Simulation summary

r2SCAN+rVV10 gives tetragonal AuZnTe₂ (I4̄2d, #122) a states at the Fermi level of 0.66 per eV per atom. DFT (r2SCAN) gives orthorhombic InIr₅Sc₆ (Immm, #71) a field gradient Vzz (In) of -2.55 ×10²¹ V/m², a field gradient's asymmetry (In) of 0.26, a quadrupole coupling size (In) of 47.5 MHz and a highest NQR line (In) of 7.88 MHz. DFT (r2SCAN) gives hexagonal MnCa₃N₃ (P6₃/m, #176) a field gradient Vzz (Ca) of 5.15 ×10²¹ V/m², a field gradient's asymmetry (Ca) of 0.27, a quadrupole coupling size (Ca) of 5.08 MHz, a highest NQR line (Ca) of 1.08 MHz, a field gradient Vzz (Mn) of -2.05 ×10²¹ V/m² and a field gradient's asymmetry (Mn) of 0.00. DFT (r2SCAN) gives tetragonal RhRuCaB₂ (I4̄m2, #119) a quadrupole coupling size (Ru) of 142 MHz, a highest NQR line (Ru) of 42.5 MHz, a field gradient Vzz (Rh) of 11.8 ×10²¹ V/m², a field gradient's asymmetry (Rh) of 0.00, a field gradient Vzz (B) of 1.68 ×10²¹ V/m² and a field gradient's asymmetry (B) of 0.23. DFT (r2SCAN) gives tetragonal AlRu₃Zr₂ (P4/mmm, #123) an electrons per atom (filled shells, Zr 4d) of 2.9, a band centre from the Fermi level (filled shells, Zr 4d) of -2.63 eV, an electrons per atom (filled shells, Ru 4d) of 7.4, a band centre from the Fermi level (filled shells, Ru 4d) of -2.27 eV, an electrons per atom (filled shells, Al 3p) of 2.0 and a band centre from the Fermi level (filled shells, Al 3p) of -3.41 eV. r2SCAN+rVV10 predicts that Nb3SiTe6 (Pnma) has a plasma frequency of 1.18 eV, a rms Fermi velocity of 2.02 ×10⁵ m/s, a resistivity times mean free path of 76.7 ×10⁻¹⁶ Ω m², a lowest plasma frequency of 1.02 eV, a highest plasma frequency of 1.44 eV and a resistivity times mean free path along best axis of 50.3 ×10⁻¹⁶ Ω m². In the lab, it shows a plasma energy of 1.18 eV (along a, at 300 K, by infrared spectroscopy, on a single crystal). DFT (r2SCAN) gives orthorhombic Zn₃Nd₂Ge₆ (Cmcm, #63) a states at the Fermi level per eV per atom of its element (Nd 5d) of 0.35, a states at the Fermi level per eV per atom of its element (Zn 3d) of 0.009, a states at the Fermi level per eV per atom of its element (Ge 4s) of 0.027 and a states at the Fermi level per eV per atom of its element (Ge 4p) of 0.18. r2SCAN+U gives monoclinic SnFeMgLaO₆ (Pc, #7) a shear modulus of 79.0 GPa, a Young's modulus of 206 GPa, a Poisson ratio of 0.30, a density of 6.08 g/cm³, a hydrostatic bulk modulus of 172 GPa and a universal anisotropy index of 0.04. DFT (r2SCAN) predicts that orthorhombic Co₂Y₇Te₂ (Imm2, #44) has a nearest neighbours (Y–Co) of 2.82 Å and a nearest neighbours (Y–Te) of 3.14 Å. hybrid DFT (HSE06) gives triclinic Re₃MgLa₅O₁₆ (P1̄, #2) a theoretical band gap of 1.52 eV. DFT (r2SCAN) gives tetragonal In₃PtLa (I4mm, #107) a states at the Fermi level per eV per atom of its element (La 5d) of 0.76, a states at the Fermi level per eV per atom of its element (La 4f) of 0.11, a states at the Fermi level per eV per atom of its element (Pt 5d) of 0.24, a states at the Fermi level per eV per atom of its element (In 5s) of 0.050 and a states at the Fermi level per eV per atom of its element (In 5p) of 0.32. DFT (r2SCAN) predicts that cubic GeF₃ (Fm3̄m, #225) has a mean electron mass of 0.54 electron masses. r2SCAN+U gives orthorhombic Ni₁₁Zn₂O₁₃ (Immm, #71) a hole mass (along a) of 1.6 m_e, a hole mass (along b) of 3.9 m_e and a hole mass (along c) of 5.0 m_e. DFT (r2SCAN) predicts that tetragonal Al₂Ru₂Sc (P4/mbm, #127) has an electrons per atom (filled shells, Sc 3d) of 1.8, a band centre from the Fermi level (filled shells, Sc 3d) of -2.32 eV, an electrons per atom (filled shells, Ru 4d) of 7.7, a band centre from the Fermi level (filled shells, Ru 4d) of -2.19 eV, an electrons per atom (filled shells, Al 3p) of 2.1 and a band centre from the Fermi level (filled shells, Al 3p) of -3.45 eV. DFT (r2SCAN) gives CoNiSb4 (P2/m) a permittivity at 633 nm (ε1) of 13 and a permittivity at 633 nm (ε2) of 33. DFT (r2SCAN) gives Ba2MgPd4In3 (P-4m2) an electrons per atom (filled shells, In 5p) of 2.3 and a band centre from the Fermi level (filled shells, In 5p) of -2.32 eV. DFT (r2SCAN) predicts that orthorhombic MoNb₆Ta (Cmmm, #65) has a permittivity at 633 nm (ε1) of -2.4 and a permittivity at 633 nm (ε2) of 21. r2SCAN+U predicts that cubic CeLiCs₂F₆ (Fm3̄m, #225) has a nearest neighbours (Li–F) of 2.16 Å, a nearest neighbours (Ce–F) of 2.30 Å and a nearest neighbours (Cs–F) of 3.16 Å. r2SCAN+U predicts that Sr3Fe2O6 (R-3c) has a net moment of 0.00 μB per atom. DFT (r2SCAN) predicts that orthorhombic PdNi₅ (Pmmn, #59) has an elastic constant (C11) of 285 GPa, an elastic constant (C12) of 172 GPa, an elastic constant (C13) of 170 GPa, an elastic constant (C22) of 348 GPa, an elastic constant (C23) of 110 GPa and an elastic constant (C33) of 337 GPa. DFT (r2SCAN) gives monoclinic SnZn₂Cu₆ (C2/m, #12) a width of hyperbolic range of 0.00 eV and a mean interband ε2 from 800 to 2500 nm of 27. r2SCAN+rVV10 gives monoclinic C₆H₁₀Cl₄CuN₈ (P2₁/c, #14) a mean electron mass of 8.60 electron masses. r2SCAN shifted to the HSE06 gap predicts that Ca4NpN5 (I4/m) has a refractive index at long wavelengths of 2.48, an electronic permittivity of 6.16, a refractive index at 589 nm of 2.67, a birefringence at long wavelengths of 0.088, a birefringence at 589 nm of 0.028 and an onset of direct absorption at 1 per μm of 2.65 eV. DFT (r2SCAN) gives orthorhombic ScCuNa₂F₇ (Pnma, #62) a theoretical band gap of 1.36 eV. DFT (r2SCAN) predicts that tetragonal Co₂CaSiB (I4mm, #107) has an electrons per atom (filled shells, Co 3d) of 8.0, a band centre from the Fermi level (filled shells, Co 3d) of -2.10 eV, an electrons per atom (filled shells, Si 3p) of 3.1, a band centre from the Fermi level (filled shells, Si 3p) of -3.32 eV, an electrons per atom (filled shells, B 2p) of 2.7 and a band centre from the Fermi level (filled shells, B 2p) of -3.21 eV. DFT (r2SCAN) predicts that cubic H₆O₂KAlF₆ (Pa3̄, #205) has a mean Bader basin volume (K) of 19.2 Å³, a mean Bader basin volume (Al) of 3.0 Å³, a mean Bader basin volume (O) of 17.6 Å³, a mean Bader basin volume (H) of 1.2 Å³ and a mean Bader basin volume (F) of 15.5 Å³. DFT (r2SCAN) gives tetragonal AuPt₂Pd₉ (P4/mmm, #123) an electrons per atom (filled shells, Pd 4d) of 9.3, a band centre from the Fermi level (filled shells, Pd 4d) of -2.53 eV, an electrons per atom (filled shells, Pt 5d) of 8.9, a band centre from the Fermi level (filled shells, Pt 5d) of -2.96 eV, an electrons per atom (filled shells, Au 5d) of 9.7 and a band centre from the Fermi level (filled shells, Au 5d) of -4.06 eV. DFT (r2SCAN) predicts that tetragonal Zn₃FeTi₄ (P4/mmm, #123) has a theoretical band gap of 0.00 eV. DFT (r2SCAN) gives monoclinic SnRh₂Sb (P2₁/m, #11) an elastic constant (C46) of 0.9 GPa. DFT (r2SCAN) predicts that monoclinic Pt₃Pd₂B₂ (C2/m, #12) has a mean Bader basin volume (Pd) of 14.9 Å³, a mean Bader basin volume (Pt) of 16.4 Å³ and a mean Bader basin volume (B) of 6.0 Å³. DFT (r2SCAN) predicts that rhombohedral AmRb₆O₆ (R3̄, #148) has a volume of 21.5 Å³ per atom. DFT (r2SCAN) gives hexagonal Ga₃CuCa₃Ge₂ (P6̄2m, #189) a mean Bader basin volume (Ca) of 13.6 Å³, a mean Bader basin volume (Cu) of 19.2 Å³, a mean Bader basin volume (Ga) of 21.3 Å³ and a mean Bader basin volume (Ge) of 28.7 Å³.